Calculated properties

Measurements on USbTe (P4/nmm) find a volume of 28.15 Å³/atom (diffraction).
Q: What does r2SCAN+rVV10 give for USbTe (P4/nmm)?
A: The volume is 29 Å³/atom.

Task: estimate the GGA-PBEsol result for the yttrium magnesium nickel germanide YMgNi2Ge2 (P-3m1).
Answer: volume 16 Å³/atom

Task: estimate the r2SCAN+rVV10 result for the Gd-Zn-Bi compound Gd2ZnBi4 (P-4m2).
Answer: volume 28 Å³/atom

Q: What does r2SCAN+rVV10 give for the calcium zinc silicide CaZn2Si2 (I4/mmm)?
A: The volume is 18 Å³/atom.

Task: estimate the r2SCAN+rVV10 result for Ag2SiTe3 (Cc).
Answer: volume 28 Å³/atom

Q: What does r2SCAN+rVV10 give for Tl3Sb2Cl9 (Pnma)?
A: The volume is 30 Å³/atom.

Task: estimate the r²SCAN result for the Sc-Pd-In compound Sc2PdIn (P4/mmm).
Answer: volume 20 Å³/atom

Q: What does r²SCAN give for the tantalum silicide TaSi (Pnma)?
A: The volume is 15 Å³/atom.

Q: What does r²SCAN give for the scandium copper silicide Sc2CuSi2 (C2/m)?
A: The volume is 17 Å³/atom.

Q: What does optB86b-vdW give for bulk Janus 2H-molybdenum sulfide selenide?
A: The volume is 19 Å³/atom.

Task: estimate the HSE06+D3 result for the lead tin oxide Pb23SnO24 (Amm2).
Answer: volume 19 Å³/atom

Q: What does r²SCAN give for IrCu3 (Pm-3m)?
A: The volume is 12 Å³/atom.